First-principles data

formula; space group; system; lab value; theory; remark; result
ZnMg4S3Se2; R3m, no. 160; (0001) in-plane biaxial strain of +0.5%; -; r2SCAN; -; "lowest ω_opt(Γ) (< 0 if imaginary) 38.10 cm-1; mean high-frequency relative permittivity 4.319; static refractive index n(0) averaged over directions 2.078; birefringence Δn (ne − no) -0.045"
CuAgHgGeS3Te; P1; -; -; PBEsol; -; volume 23 Å^3/atom
SnSr2O4; P21/m, no. 11; -; -; HSE06; -; volume 18 Å^3/atom
BaSO4; I41/amd, no. 141; -; BaSO4 (Pnma): highest zone-centre phonon = 1167 cm⁻¹ (Raman); PBEsol; without LO-TO splitting; ω_max(Γ) 1069 cm-1